Computed values

hexagonal Ni3Hf (space group #194) / vdW-DF-cx / density of states within about 0.4 eV of the Fermi level 0.198 states/eV per atom
orthorhombic ordered In0.2Ga0.2Al0.6P (space group #44), biaxial ε∥ = +2.4%, (010) plane / r2SCAN meta-GGA / calculated smallest direct gap 1.549 eV
trigonal barium nickel tantalate (Ba3NiTa2O9) (space group #164) / WC / calculated band gap 1.4 eV
orthorhombic SnIn3Cu2Ag2 (space group #25) / PET-OMat-S (machine-learned potential) / formation energy 0.0 eV per atom
hexagonal ZrSiC2 (space group #186) / DFT (PBEsol) (remark: without LO-TO splitting) / highest zone-center phonon frequency 822 cm⁻¹
orthorhombic gold(III) oxide (Au2O3) (space group #43) / WC / calculated smallest direct gap 1.075 eV
monoclinic CrVSe2 (space group #12), [010] axis strained uniaxially by +2.4% / DFT (PBE) / lattice constant a 6.206 Å / lattice constant b 3.959 Å / lattice constant c 5.952 Å / density 5.928 g/cm³ / mean distance to the nearest neighbour 2.570 Å / shortest distance from Cr to its first shell of neighbours 2.556 Å
trigonal CuNa2ClBr2 (space group #156), cell parameters taken from Ag2CuClBr2 / DFT (PBE) / mean distance to the nearest neighbour 2.750 Å / mean distance from the Na site to its 6 nearest neighbours 2.887 Å
zinc-blende gallium antimonide (space group #216), [001] axis strained uniaxially by -0.8% / GW (G0W0@PBE) / calculated smallest direct gap 1.003 eV [observed: unstrained GaSb (ZnS type, F-43m): band gap 0.7 eV (298 K)]
rhombohedral Si5P6O25 (space group #148), under biaxial strain of +3.6% in the (0001) plane, other dimensions fixed / DFT (PBE) (remark: doubtful) / energy relative to the unstrained cell 16.48 meV/atom
tetragonal ordered Sc0.6In0.4N (space group #139) / r2SCAN meta-GGA / mean electron effective mass 0.34 electron masses
tetragonal Sn4Ag2HfCa (space group #123), [110] axis strained uniaxially by -1.5% / r2SCAN meta-GGA / density of states within about 0.2 eV of the Fermi level 0.380 states/eV per atom
GeSi3 (space group R3m), +3% biaxial strain in the (0001) plane / DFT (PBEsol) (remark: without LO-TO splitting) / highest zone-center phonon frequency 471 cm⁻¹ [observed: Si0.75Ge0.25 (diamond-type random alloy, Fd-3m): highest zone-centre phonon 502 cm⁻¹ (film, 300 K, Raman scattering)]
SrPbAsI (space group Pmm2), at 0.5 GPa / DFT (PBEsol) / volume 44 Å³ per atom
forsterite (magnesium orthosilicate), pressure: 2.5 GPa / r2SCAN meta-GGA / volume 10 Å³ per atom [observed: Mg2SiO4 (Pnma) at ambient pressure: volume 10.37 Å³/atom (295 K, diffraction)]
rock-salt ZrC (space group Fm-3m), at 15 GPa / DFT-LDA / density of states within about 0.2 eV of the Fermi level 0.146 states/eV per atom
monoclinic ordered Mg0.2Zn0.8O (space group #8), biaxial ε∥ = +1%, (100) plane / r2SCAN meta-GGA / lattice constant a 10.69 Å / lattice constant b 3.264 Å / lattice constant c 7.972 Å / density 5.082 g/cm³ / mean distance to the nearest neighbour 1.974 Å / shortest distance from Mg to its first shell of neighbours 1.965 Å
hexagonal Fe7Si4 (space group #187) / DFT (PBE) / formation energy -0.3 eV per atom
orthorhombic Ti4CN3 (space group #47), biaxial ε∥ = +3%, (001) plane / DFT (PBEsol) / volume 10 Å³ per atom
rhombohedral NbTiCAs (space group #160) / r2SCAN meta-GGA / density of states within about 0.2 eV of the Fermi level 0.331 states/eV per atom / mean Fermi velocity 3.218 10⁵ m/s
GaSbBr6, sheet / AM05 / electron affinity 4.3 eV
orthorhombic tridymite (silica) (space group #20) / DFT (PBE) / lowest optical phonon at the zone centre (negative if imaginary) 46.97 cm⁻¹ / mean electronic relative permittivity 2.191 / long-wavelength refractive index (mean over directions) 1.480 [observed: SiO2 (amorphous): refractive index 1.46 (glass); SiO2 (phase not stated): electronic permittivity 2.3 (square of refractive index)]
monoclinic InSe (space group C2/m), +0.75% biaxial strain in the (010) plane / PBE+D3 (remark: doubtful: it relaxed to a cell whose proportions differ from the given one's by over 8%; without LO-TO splitting) / highest zone-center phonon frequency 213 cm⁻¹ [observed: unstrained InSe (gamma (layered), R3m): highest zone-centre phonon 227 cm⁻¹ (Raman)]
cubic Co2Ta (space group #227), cell parameters taken from HfCo2 / DFT (PBE) (remark: doubtful: the average over energy may be far from the value at the Fermi level itself, and can even change the other way) / density of states within about 0.2 eV of the Fermi level 1.514 states/eV per atom / spin polarisation near the Fermi level -30.12 %